{"compound": "Fe4Co3Ni", "space_group": "Pmm2", "system": "+1% biaxial strain in the (010) plane", "method": "EAM (force field)", "strain energy [meV/atom]": 2.081, "mean in-plane normal stress in the tension-positive convention [GPa]": 2.859}
{"compound": "TiSi2N4", "space_group": "I-42d", "method": "PBE", "mass density [g/cm3]": 3.525, "mean nearest-neighbour (NN) spacing [angstrom]": 1.791, "lattice parameter a [angstrom]": 6.780, "c [angstrom]": 6.560, "average of the 4 shortest interatomic distances from the Ti site [angstrom]": 1.931}
{"compound": "BaCaRu2O6", "space_group": "I-42m", "method": "PBEsol", "remark": "doubtful: it includes the strain energy of another functional's geometry", "formation energy from the elements [eV atom⁻¹]": -1.96}
{"compound": "Mo3ReS8", "space_group": "P-6m2", "system": "-1.5% biaxial strain in the (0001) plane", "method": "PBE+D3(BJ)", "lattice parameter a [angstrom]": 3.100, "c [angstrom]": 24.22, "mass density [g/cm3]": 6.018, "mean nearest-neighbour (NN) spacing [angstrom]": 2.392, "distance from molybdenum to the closest atom in its first coordination shell [angstrom]": 2.389, "distance from Mo to its farthest first-shell neighbor [angstrom]": 2.391}
{"compound": "PrGa2Al2", "space_group": "I4/mmm", "method": "PBE", "DOS within ~0.2 eV of E_F [states/eV per atom]": 1.103, "degree of spin polarisation around E_F [%]": 56.75, "largest local magnetic moment (spin contribution) [μ_B]": 2.108}
{"compound": "BST 50/50 (BaSrTi2O6)", "space_group": "R3m", "method": "PBE", "volume per atom [Å³/atom]": 12.8}
{"compound": "ordered W0.75Mo0.25O3", "space_group": "I4mm", "system": "-1.5% biaxial strain in the (100) plane", "method": "PBEsol", "strain energy [meV/atom]": 10.21, "mean in-plane normal stress in the tension-positive convention [GPa]": -7.759}
{"compound": "LaB3O6", "space_group": "C2/c", "system": "+2.4% biaxial strain in the (001) plane", "method": "PBEsol", "volume per atom [Å³/atom]": 10.7, "experimental value": "unstrained LaB3O6 (C2/c): volume = 10.60 Å³/atom (diffraction)"}
{"compound": "Ba2SrTi3O9", "space_group": "Amm2", "method": "MACE-MPA-0+D3(BJ) (machine-learned potential)", "formation energy from the elements [eV atom⁻¹]": -3.34}
{"compound": "PdAuSn8", "space_group": "C222", "system": "+3% uniaxial strain along [010], other dimensions held", "method": "LDA", "calculated electronic band gap [eV]": 0.00}
{"compound": "TiNbN2", "space_group": "P-6m2", "system": "at 4 GPa", "method": "r2SCAN", "remark": "without LO-TO splitting", "highest phonon wavenumber at q = 0 (without LO–TO splitting) [cm⁻¹]": 688}
{"compound": "Hf3Ni4", "space_group": "R-3", "method": "r2SCAN", "formation energy from the elements [eV atom⁻¹]": -0.47}